Simulation summary

DFT (PBE) run on Pd5Pt2Pb in P4/mmm finished: density = 14.38 g/cm³, energy above competing phases = 38 meV/atom, cohesive energy = 4.19 eV/atom, states at Fermi level = 1.19 per eV per atom
r2SCAN meta-GGA run on YbIrGe in P4/nmm finished: volume = 19.4 Å³/atom; vs observed: YbIrGe (Pnma): volume 17.85 Å³/atom (diffraction)
DFT (PBE) run on NaSb in P2₁/c finished: net moment = 0.00 μB/atom
r2SCAN meta-GGA run on Fe₂Co₂Ge in R3̄m finished: energy of formation = -0.13 eV/atom
DFT (PBE) run on antiperovskite Co₃InN finished: largest atomic moment = 0.92 μB, magnetisation = 0.59 T, size of the spin polarisation at Fermi level = 33 %, lead of parallel spins over the best other order = 48 meV per magnetic atom
r2SCAN meta-GGA run on Ti₄GaCN₂ in P6₃/mmc finished: energy of formation = -1.41 eV/atom
r2SCAN meta-GGA run on ScW2Re2B5 in Cmcm finished: bulk modulus = 310 GPa
r2SCAN+U+rVV10 run on Na3MoCl6 in P-31c finished: computed band gap = 3.89 eV
r2SCAN+U run on Sr₃Pb₂Mn₅O₁₅ in P4/mmm finished: density = 7.14 g/cm³, energy above competing phases = 85 meV/atom
r2SCAN meta-GGA run on V₃CN in Fddd finished: net moment = 0.00 μB/atom
r2SCAN meta-GGA run on Sc₂Mn₃Ir in P6₃/mmc (remark: the magnetic order is undecided) finished: net moment = 0.00 μB/atom
r2SCAN meta-GGA run on LaMgIn in P6₃/mmc, no spin finished: density = 5.38 g/cm³, cohesive energy = 3.15 eV/atom, states at Fermi level = 0.242 per eV per atom
r2SCAN meta-GGA run on LaZn2As2 in P-3m1 finished: volume = 22.0 Å³/atom
r2SCAN+U run on delafossite CuFeO₂ in R3̄m finished: computed least direct gap = 1.04 eV
r2SCAN meta-GGA run on Na2IrF6 in P-31m finished: density = 4.92 g/cm³, energy above competing phases = 19 meV/atom, cohesive energy = 3.95 eV/atom
r2SCAN+rVV10 run on SrN2 in I4/mmm finished: volume = 15.2 Å³/atom